β-quartz SiO2 | PBE0@PBE | theoretical smallest direct gap: 8.399 eV [experimental value: SiO2 (P42/mnm): optical gap = 8.75 eV (single crystal, 290 K, optical absorption threshold)]
Ga6TeS2Se3, free-standing 2D crystal | DFT (PBE) | average nearest-neighbor distance ⟨d_NN⟩: 2.454 Å | distance between the outermost atomic planes: 5.063 Å | a-axis lattice constant: 6.579 Å | mean distance between the gallium site and the 4 closest atoms: 2.482 Å
BiF5 in I4/m | PET-OMat-S+D3(BJ) (machine-learned potential) | incompressibility: 23 GPa
InScO3 in R32, +1.6% axial strain in the [11-20] direction | DFT (PBEsol) | average Poisson strain: -0.554 %
CuSnO2 in Pm, at a pressure of 1.5 GPa | rev-vdW-DF2 | theoretical density: 6.535 g/cc | average nearest-neighbor distance ⟨d_NN⟩: 2.034 Å | mean distance between the copper site and the 3 closest atoms: 2.045 Å
CSi3 in P3m1, -0.5% axial strain in the [0001] direction | TPSS | theoretical band-gap energy: 0.00 eV
PdK2O2 in Immm | DFT (PBEsol) | softest optical mode frequency at q = 0 (negative if unstable): 98.48 1/cm | mean high-frequency relative permittivity: 4.288 | directionally averaged long-wavelength refractive index: 2.071
Pb2SbVO6 in Amm2, same cell size and shape as Pb2SbNbO6 | DFT-LDA | theoretical band-gap energy: 0.16 eV
ordered Na0.5Li0.5H in P4/mmm, biaxial ε_∥ = +2%, (001) plane | PBE+D3(BJ) | reciprocal of the direction-averaged inverse hole effective mass: 0.697 m_e | strain-induced change in total energy: 1.795 meV per atom | mean biaxial stress (tension positive): 1.371 GPa
Li3Ca3SbPAs in P-6 | DFT (PBEsol) | reciprocal of the direction-averaged inverse hole effective mass: 0.252 m_e
YGaIn2N4 in Pm, at a pressure of 6 GPa | GW (G0W0 from PBE) | theoretical smallest direct gap: 1.426 eV
Al2CS in R3m, biaxial ε_∥ = -1%, (0001) plane | DFT-LDA | theoretical smallest direct gap: 1.722 eV